Calculated properties

PBE run on NbSiC2 (No. 160) (remark: doubtful) finished: unit-cell parameter c = 16.70 Å
MACE-MPA-0 (machine-learned potential) run on Hf2Ni3Si4 (No. 64), +1% (001) biaxial strain finished: volume per atom = 13.7 Å3/atom
GW (G₀W₀@PBEsol) run on antiperovskite Na3OCl finished: calculated E_g^dir = 4.406 eV
LDA (VWN) run on NiAs-type VS (P63/mmc) finished: average DOS within approximately ±0.2 eV of the Fermi level = 0.717 states/eV per atom, ⟨v_F⟩ = 3.764 10⁵ m/s
PBEsol run on In3GaO6 (No. 146), +1.2% (11-20) biaxial strain finished: calculated electronic band gap = 1.24 eV
PBEsol run on AgHgClBr (No. 156) finished: density = 5.889 g cm⁻³, mean nearest-neighbor separation = 2.637 Å, lattice parameter along the a axis = 4.170 Å, unit-cell parameter c = 7.937 Å, mean distance between the mercury site and the 4 closest atoms = 2.883 Å
PBEsol run on K2CoI4 (No. 11), +0.8% (001) biaxial strain finished: volume per atom = 39.4 Å3/atom
PBEsol run on Cd6SSe3Te2 (No. 12) finished: average DOS within approximately ±0.4 eV of the Fermi level = 0.269 states/eV per atom
rigid-ion Morse (force field) run on TiGeSi2O8 (No. 44) (remark: without LO-TO splitting) finished: ω_max(Γ) = 1004 cm-1
MACE-MPA-0 (machine-learned potential) run on Li4CaHgSn2 (No. 166) finished: second-order elastic constant C44 = 12.71 GPa, Hill-averaged Poisson ratio = 0.229, polycrystalline P-wave velocity = 3.228 km/s, v_t (polycrystal) = 1.915 km/s, θ_D from the mean sound velocity = 228.9 K
SevenNet-0 (machine-learned potential) run on NaVO2 (No. 12), -0.5% (001) biaxial strain finished: volume per atom = 11.0 Å3/atom
SevenNet-0 (machine-learned potential) run on WC-type tungsten mononitride finished: volume per atom = 10.4 Å3/atom [measured: volume = 10.23 Å³/atom (diffraction)]
PBEsol run on BaPd2Sb2 (No. 123), lattice parameters set to BaPd2As2 values finished: average DOS within approximately ±0.2 eV of the Fermi level = 0.269 states/eV per atom
SCAN run on Ni6Ag2BiSb (No. 25) finished: average DOS within approximately ±0.2 eV of the Fermi level = 0.724 states/eV per atom
r2SCAN run on VNi3Te8, freestanding sheet, in-plane ε_xx = ε_yy = +2.25% finished: magnetic moment per atom = 0.15 μ_B/atom
PET-OMat-S (machine-learned potential) run on Sr3CrN3 (P63/m), +1% uniaxial strain along [1-100] finished: E_strained − E_unstrained = 0.251 meV atom⁻¹, uniaxial stress (tension positive) = 0.374 GPa
PBE+D4 run on In2Ga2P3Sb (No. 38), uniaxial strain ε = -2.4% along [100] finished: E_strained − E_unstrained = 4.377 meV atom⁻¹, uniaxial stress (tension positive) = -2.333 GPa
r2SCAN run on BiP3Se2Te4 (No. 44), 4 GPa finished: volume per atom = 23.9 Å3/atom
MACE-MPA-0 (machine-learned potential) run on SnGeSi4N8 (No. 6) finished: formation energy from the elements = -0.71 eV/atom
PBEsol run on zirconium nitride (No. 194), uniaxial strain ∥ [0001]: +1%, transverse dimensions constant finished: lowest q = 0 optical phonon frequency ν_opt (minus sign if imaginary) = 120.8 cm-1
HSE06@PBE run on Cs4BiNbI12 (No. 166) finished: calculated electronic band gap = 1.37 eV
RPBE run on Sn2N2S (No. 194) (remark: doubtful: the cell is unstable against strain in DFT) finished: second-order elastic constant C11 = 123.3 GPa, second-order elastic constant C12 = 124.2 GPa, second-order elastic constant C13 = 77.62 GPa, second-order elastic constant C33 = 160.3 GPa, second-order elastic constant C44 = -37.24 GPa
PBEsol run on InGaSe2, freestanding sheet, in-plane ε_xx = ε_yy = +2.4% (remark: without LO-TO splitting) finished: ω_max(Γ) = 257 cm-1
PBE run on HfZr3S8 (No. 121) finished: calculated E_g^dir = 1.132 eV